## CuSi2Zr (space group P4/nmm, tetragonal)
PBEsol results
mean atomic volume: 15 Å³ per atom

## NbO4Sc (space group P-4m2, tetragonal)
SevenNet-l3i5 (machine-learned potential) results
mean atomic volume: 11 Å³ per atom

## MgZnO2 (space group P3m1), +2.4% biaxial strain in the (0001) plane
PET-OMAD-S (machine-learned potential) results
mean atomic volume: 12 Å³ per atom

## ordered Sr0.5Ca0.5O (space group R-3m, rhombohedral), under 6 GPa
PW91 results
mean atomic volume: 15 Å³ per atom

## SnMg (space group Fm-3m)
r²SCAN results
mean atomic volume: 26 Å³ per atom

## Sr2TiNbO6 (space group P4/mmm)
PBEsol results
mean atomic volume: 12 Å³ per atom

## Be (space group P63/mmc), -0.8% biaxial strain in the (0001) plane
PET-MAD-S 1.6 (machine-learned potential) results
mean atomic volume: 8 Å³ per atom
measured: unstrained Be (P63/mmc): volume = 8.11 Å³/atom (diffraction)

## O6PbSnTi2 (space group P4mm, tetragonal), +1.5% equibiaxial strain in (110)
PBEsol results
mean atomic volume: 13 Å³ per atom